Task: estimate the r2SCAN result for Hf2AgN (No. 194).
Answer: mean atomic volume 16 A^3/atom

Q: What does r2SCAN give for In$_2$SnTe (I$\bar{4}$2d)?
A: The mean atomic volume is 37 A^3/atom.

Task: estimate the r2SCAN result for CaTa$_2$C$_3$ (P$\bar{3}$m1).
Answer: mean atomic volume 12 A^3/atom

Q: What does r2SCAN give for Zr7Pt3 (P63mc)?
A: The mean atomic volume is 22 A^3/atom.

Task: estimate the r2SCAN result for titanite (calcium titanium silicate) (C2/c).
Answer: mean atomic volume 11 A^3/atom
In experiments on it, the volume is 11.45 Å³/atom (diffraction).

Q: What does r2SCAN+rVV10 give for BiInTe (P-3m1)?
A: The mean atomic volume is 36 A^3/atom.

Q: What does r2SCAN+rVV10 give for BiMoO4 (P21/c)?
A: The mean atomic volume is 13 A^3/atom.

Task: estimate the r2SCAN+rVV10 result for Hg$_8$Cd$_7$TiTe$_8$S$_8$ (P1).
Answer: mean atomic volume 30 A^3/atom

Task: estimate the r2SCAN+rVV10 result for Ra2IrO5 (Pnma).
Answer: mean atomic volume 16 A^3/atom

Task: estimate the r2SCAN+rVV10 result for Sb$_2$AsSe (Cm).
Answer: mean atomic volume 26 A^3/atom

Q: What does r2SCAN give for Zn$_{32}$Ta$_{15}$AsO$_{72}$ (P3)?
A: The mean atomic volume is 11 A^3/atom.

Q: What does r2SCAN give for YHgIn (P6$_3$mc)?
A: The mean atomic volume is 25 A^3/atom.

Task: estimate the HSE06+D3 result for KAlTe$_2$ (I4/mcm).
Answer: mean atomic volume 30 A^3/atom

Q: What does r2SCAN give for Zr$_{24}$Al$_6$C$_{18}$F (P$\bar{6}$2m) (spin-restricted)?
A: The mean atomic volume is 15 A^3/atom.

Task: estimate the r2SCAN result for KSbS2 (C2/c).
Answer: mean atomic volume 30 A^3/atom

Q: What does r2SCAN give for ZnIn$_4$P$_4$S (R3m)?
A: The mean atomic volume is 25 A^3/atom.